We ran PET-OMat-S (machine-learned potential) on monoclinic NaNiO<sub>2</sub> in #14 (+2% biaxial strain in the (001) plane) and found that its energy relative to the unstrained cell is 5.030 meV/atom and its mean in-plane stress, positive in tension is 3.818 GPa.
We ran WC on tetragonal MgHgS<sub>2</sub> in #115 and found that its elastic constant C33 is 60.90 GPa, its elastic constant C44 is 22.52 GPa, its Poisson's ratio (Hill average) is 0.378, its longitudinal speed of sound in a polycrystal is 3.968 km/s, its transverse speed of sound in a polycrystal is 1.760 km/s and its elastic Debye temperature is 203.8 K.
We ran DFT-PBE on Na2TiWO6 in R3 and found that its formation energy is -2.42 eV/atom.
When monoclinic MgZnCl<sub>4</sub> in #10 is calculated with PBEsol+D3, the mean electron effective mass is 0.40 m_e.
We ran DFT-PBEsol on B8 BeS and found that its energy relative to the zinc blende structure is 449.1 meV/atom.
We ran DFT-PBEsol on orthorhombic Fe<sub>3</sub>Co<sub>7</sub> in #38 (+2% biaxial strain in the (001) plane, other dimensions held) (remark: doubtful) and found that its energy relative to the unstrained cell is 11.42 meV/atom.
We ran r2SCAN+rVV10 on trigonal PbPtS<sub>4</sub> in #164 (remark: doubtful: it relaxed to a cell whose proportions differ from the given one's by over 8%; without LO-TO splitting) and found that its highest zone-center phonon frequency is 324 cm-1.
We ran DFT-PBEsol on an isolated sheet of TaS<sub>2</sub> (-0.8% biaxial strain in its plane) and found that its lowest optical phonon at the zone centre (negative if imaginary) is 229.4 cm⁻¹.
When rhombohedral GaAlSb<sub>2</sub> in #160 (+1% biaxial strain in the (0001) plane) is calculated with DFT-PBE, the volume is 30.6 Å³/atom.
When an isolated sheet of CdI<sub>2</sub> (-2% biaxial strain in its plane) is calculated with DFT-PBE, the ionization energy is 6.26 eV.
When monoclinic Hf<sub>2</sub>CN in #10 is calculated with DFT-r2SCAN, the density of states within about 0.4 eV of the Fermi level is 0.212 states/eV per atom and the energy relative to the Pm order is -5.799 meV/atom.
When tetragonal MnPtNi<sub>6</sub> in #123 is calculated with DFT-PBE, the density is 10.58 g/cm³, the mean distance to the nearest neighbour is 2.533 Å, the lattice constant a is 3.611 Å, the lattice constant c is 7.249 Å and the mean distance from the Pt site to its 12 nearest neighbours is 2.578 Å.
When C15 NaAu<sub>2</sub> (-1.5% biaxial strain in the (001) plane) is calculated with DFT-PBEsol (remark: doubtful: it includes the strain energy of another functional's geometry), the energy relative to the unstrained cell is -3.632 meV/atom.
We ran optB88-vdW on WTiO4 in Cmmm and found that its density of states within about 0.2 eV of the Fermi level is 0.644 states/eV per atom.
We ran DFT-PBEsol on tetragonal Hf<sub>2</sub>W<sub>3</sub>N<sub>5</sub> in #139 and found that its density is 15.33 g/cm³, its mean distance to the nearest neighbour is 2.141 Å, its lattice constant a is 3.093 Å, its lattice constant c is 22.16 Å and its mean distance from the W site to its 6 nearest neighbours is 2.215 Å.
When LuF3 in P-3m1 (at 12 GPa) is calculated with DFT-PBEsol, the lowest optical phonon at the zone centre (negative if imaginary) is 145.2 cm⁻¹, the mean electronic relative permittivity is 2.484, the long-wavelength refractive index (mean over directions) is 1.576 and the birefringence (extraordinary less ordinary index) is 0.013. Measurements on LuF3 (Pnma) at ambient pressure find an electronic permittivity of 2.529 (along a, 295 K, polarized infrared reflectance) and a refractive index of 1.525 (at 589 nm, only one index listed).
When monoclinic CaCoSi<sub>2</sub>O<sub>6</sub> in #15 (+2% uniaxial strain along [010], other dimensions held) is calculated with DFT-PBEsol, the net magnetic moment is 0.30 μB/atom.
When monoclinic InAl<sub>3</sub>O<sub>6</sub> in #8 (+1% biaxial strain in the (001) plane) is calculated with DFT-PBE, the longest distance from O to its first shell of neighbours is 2.209 Å and the strain normal to the (001) plane is -0.519 %.
We ran DFT-PBEsol on monoclinic Al<sub>2</sub>O<sub>3</sub> in #15 (remark: without LO-TO splitting) and found that its highest zone-center phonon frequency is 871 cm-1. In experiments on Al2O3 (corundum, R-3c), the highest zone-centre phonon is 751 cm⁻¹ (ceramic, Raman backscattering).
We ran SevenNet-0 (machine-learned potential) on rhombohedral MgSiN<sub>2</sub> in #160 (+1.5% biaxial strain in the (0001) plane) and found that its lowest optical phonon at the zone centre (negative if imaginary) is 209.4 cm⁻¹.
We ran DFT-PBEsol on rhombohedral In<sub>3</sub>Ga<sub>2</sub>P<sub>3</sub>As<sub>2</sub> in #160 (at 1 GPa) and found that its lattice constant a is 4.072 Å, its lattice constant c is 50.08 Å, its density is 5.034 g/cm³, its mean distance to the nearest neighbour is 2.477 Å, its shortest distance from In to its first shell of neighbours is 2.513 Å and its longest distance from In to its first shell of neighbours is 2.557 Å.
We ran DFT-HSE06 on orthorhombic Ga<sub>3</sub>PAsSb in #44 (on the lattice of Al3PAsSb) and found that its computed smallest direct gap is 1.007 eV.
We ran DFT-r2SCAN on rhombohedral SnSi<sub>6</sub>C<sub>7</sub> in #160 (-2% biaxial strain in the (0001) plane) and found that its volume is 10.7 Å³/atom.
When orthorhombic MgZn<sub>3</sub>O<sub>4</sub> in #25 (+0.75% biaxial strain in the (001) plane) is calculated with MACE-MPA-0+D3(BJ) (machine-learned potential), the energy relative to the unstrained cell is 0.372 meV/atom and the mean in-plane stress, positive in tension is 0.651 GPa.